Calculated properties

BeZn4S5 in I-4m2
functional: vdW-DF-cx
remark: doubtful: it includes the strain energy of another functional's geometry
E_f: -0.92 eV atom⁻¹

FeCo4Ni3 in No. 115
functional: DFT (PBE)
E_f: -0.02 eV atom⁻¹

B2AsN in No. 115
functional: PET-OMAD-S (machine-learned potential)
E_f: 0.00 eV atom⁻¹

HgZnSSe in No. 160
functional: DFT (PBEsol)
lowest zone-center optical phonon frequency (negative if imaginary): 33.26 cm-1

ScInO3 in P63/mmc
functional: r2SCAN meta-GGA
total (electronic + ionic) dielectric constant: 15.3

Cu2InGaO4 in No. 164
functional: WC
CBM effective mass: 0.47 m0

In2SeS in Pmn21
functional: HSE06@PBE
calculated minimum direct energy gap: 2.088 eV

AlB7As8 in No. 42
functional: GFN1-xTB (tight binding)
remark: doubtful: it relaxed to a cell whose proportions differ from the given one's by over 8%
average volume per atom: 17.1 A^3/atom

W2S3Se in No. 164, +2.4% biaxial strain in the (0001) plane
functional: GFN1-xTB (tight binding)
calculated bandgap: 1.05 eV

NaSr2NbS6 in No. 225
functional: DFT-LDA
remark: doubtful: it includes the strain energy of another functional's geometry
E_f: -1.16 eV atom⁻¹

fcc Fe in No. 225
functional: r2SCAN meta-GGA
remark: not the ground state
magnetic moment per atom: 2.82 μ_B/atom
experiment: Fe (fcc, Fm-3m): saturation moment per atom 2.5 μB (film, metastable fcc, epitaxial, high-spin, lattice constant 3.65 A)

PbCdSeTe in No. 160
functional: DFT-LDA
CBM effective mass: 0.37 m0

BiInSe2Te in No. 160
functional: SevenNet-l3i5+D3(BJ) (machine-learned potential)
C44: 19.34 GPa
Poisson's ratio (Voigt–Reuss–Hill average): 0.363

rutile SnO2 in No. 136, -3% uniaxial strain along [001]
functional: PBE0@PBE
calculated minimum direct energy gap: 3.688 eV
experiment: SnO2 (P42/mnm): band gap 3.7 eV (n-type)

CaTiO3 in No. 160
functional: DFT (PBEsol)
lowest zone-center optical phonon frequency (negative if imaginary): 18.27 cm-1
average ε∞: 5.802
directionally averaged long-wavelength refractive index: 2.409
ne − no: -0.080
experiment: CaTiO3 (Pnma): electronic permittivity 6 (300 K); CaTiO3 (perovskite, Pnma): refractive index 2.38 (at 589 nm, mean index), size of the birefringence 0.017 (at 589 nm)

MgMn2Se4 in No. 227
functional: SevenNet-0 (machine-learned potential)
shear modulus (VRH average): 15.33 GPa
polycrystalline Young's modulus (Hill): 41.78 GPa
C11: 63.87 GPa
C12: 44.11 GPa
C44: 20.58 GPa
Poisson's ratio (Voigt–Reuss–Hill average): 0.363

BaMnF4 in No. 36, on the lattice of BaCuF4
functional: optB88-vdW
magnetic moment per atom: 0.83 μ_B/atom

TaSi3C2Ge2 in No. 156, at 4 GPa
functional: r2SCAN+rVV10
calculated bandgap: 0.00 eV

2H-GaSb, started as Cmc21
functional: DFT (PBEsol)
E_f: -0.12 eV atom⁻¹
experiment: GaSb (ZnS type, F-43m): formation enthalpy -41.7 kJ/mol (298 K)

SbTaS4 in No. 8
functional: PBE+D3(BJ)
density of electronic states g(E) within roughly 0.2 eV on either side of the Fermi level: 0.218 states/eV per atom

MgGeO3 in No. 155, at 2 GPa
functional: BLYP
calculated bandgap: 2.91 eV
experiment: MgGeO3 (Pbca) at ambient pressure: optical gap 5.68 eV (polycrystal, 295 K, diffuse reflectance)

antifluorite Mg2Sn in Fm-3m, at 1.5 GPa
functional: r2SCAN meta-GGA
melting temperature Tm: 1109 K
experiment: Mg2Sn (Fm-3m) at ambient pressure: melting point 1051 K

Pt in No. 225
functional: DFT (PBE)
average volume per atom: 15.6 A^3/atom
experiment: volume 15.08 Å³/atom (diffraction)

Cs4HgP2 in No. 166
functional: r2SCAN meta-GGA
CBM effective mass: 0.33 m0

SnMoS4 in No. 187, +1.2% biaxial strain in the (0001) plane
functional: vdW-DF-C09
calculated bandgap: 0.00 eV

VFeN2 in P-4m2, -2% uniaxial strain along [100]
functional: DFT (PBEsol)
lattice constant c: 4.243 Å
ρ_calc: 5.721 g cm⁻³
mean nearest-neighbor separation: 1.841 Å
distance from nitrogen to the closest atom in its first coordination shell: 1.828 Å
maximum first-shell bond length around nitrogen: 1.875 Å
average transverse strain: 0.801 %

CdSc2S4 in No. 1
functional: HSE06 hybrid DFT
remark: doubtful: it includes the strain energy of another functional's geometry
energy difference ΔE with respect to the I-4 ordered configuration: 16.67 meV per atom

2H-WSe2, -3% uniaxial strain along [0001]
functional: PBE+D3(BJ)
average volume per atom: 19.4 A^3/atom
experiment: unstrained WSe2 (P63/mmc): volume 20.26 Å³/atom (diffraction)

ScAlN2 in No. 156
functional: DFT (PBE)
E_f: -1.44 eV atom⁻¹

Al2SeS in No. 187
functional: PBE+D3(BJ)
average volume per atom: 22.9 A^3/atom

Zr2Au3In3 in No. 38
functional: DFT (PBE)
density of electronic states g(E) within roughly 0.2 eV on either side of the Fermi level: 0.535 states/eV per atom

Cs2AuYI6 in No. 123
functional: r2SCAN meta-GGA
remark: doubtful
density of electronic states g(E) within roughly 0.2 eV on either side of the Fermi level: 0.068 states/eV per atom